Calculated properties

Crystal	Space group	System	measured	Functional	Remark	Calculated energy band gap [eV]
Mn5Ge	-	(100) film, about 7 Å thick	-	HSE12s	-	0.00
Mg6SiCTe2	#225	-	-	LDA	-	0.66
BaSrPdAl(11-20) surface	#160	8.8 Å thin film	-	HSE06	-	0.00
Hg4ZnSe2Te3	R3m	(11-20) surface, 8.9 Å film	-	HSE06	-	1.45
TiTa2NbC4	P4/mmm	(110) surface, 4.4 Å film	-	HSE06	-	0.00
arsenopyrite-type rhodium diphosphide(100) surface	-	15.8 Å thin film	bulk RhP2 (P21/c): band gap 1.0 eV (298 K, one-figure value compiled from Landolt-Börnstein)	SCAN+rVV10	-	0.16
SnMoS3Se	#12	atomically thin sheet, 2-layer-thick film	-	HSE06	-	0.00
Zr3C2N	-	thin film exposing the (10-10) face, roughly 8 Å in thickness, a {211} face of the cubic parent, outermost carbon substituted with silicon	-	r2SCAN	-	0.00
Ir2MnTe6	#12	-	-	HSE06	-	0.00
beta-sodium azide(10-10) surface	-	5.3 Å thin film	-	HSE06	-	2.93
Co5Si(110) surface	#123	5.4 Å thin film	-	HISS	-	0.00
La6CuSe5(010) surface	#12	19.1 Å thin film	-	HSEsol	-	0.00
dicalcium plumbide(100) surface	#62	11.0 Å thin film	bulk Ca2Pb (Pnma): band gap 0.46 eV (temperature dependence of resistivity)	HSE06	-	0.63
VW3Ir4	Imm2	-	-	HISS	-	0.00
Y6MnSn2	P-62m	(10-10) surface, 7.0 Å film	-	optB88-vdW	-	0.00
In2SeS	#1	-	-	HSE06+D3	doubtful: it relaxed to a cell whose proportions differ from the given one's by over 8%	2.30
MgBe2P2(11-20) surface	#164	9.1 Å thin film	-	HSEsol	-	1.45
Sc2Au3Ag(110) surface	#99	9.9 Å thin film	-	HSEsol	-	0.00
AsO2	Pnma	sheet, 2 layers	-	TASK	-	4.87
MgScZr2	#99	-	-	HSE06	-	0.00
Ba2SeH2	P-3m1	-	-	HISS	-	3.24
VW4Si10	Fmmm	(010) surface, 7.8 Å film	-	PBEsol	-	0.00
Hf2TeSe	Pc	-	-	N12-SX	-	0.00
TlCuBiCl6(100) surface	#5	10.4 Å thin film	-	r2SCAN	-	0.62
Mg2ZrIr3	Cmmm	(010) surface, 20.1 Å film	-	BEEF-vdW	-	0.00
SiP	R3m	sheet, 2 layers	bulk SiP (Cmc21): band gap 1.71 eV	r2SCAN	-	1.23
Mg4NiCu(101) surface	#124	8.0 Å thin film	-	HSE06	-	0.00
MoRh3Zn2(101) surface	#123	8.2 Å thin film	-	WC	-	0.00
Y3Ag2In	#123	-	-	HSE03	-	0.00
IrNiCu5	#8	-	-	HISS	-	0.00
ZnSnPSb(010) surface	#9	4.2 Å thin film	-	vdW-DF-C09	-	0.77
Fe5Ni7	#12	-	-	PBEsol	-	0.00